According to r2SCAN, Mg2GeO4 [Imma] (+2% uniaxial strain along [001], other dimensions held) (remark: without LO-TO splitting) has a highest zone-center phonon of 787 cm-1. In the lab, unstrained Mg2GeO4 (Fd-3m) shows a highest zone-centre phonon of 777 cm⁻¹ (powder, Raman).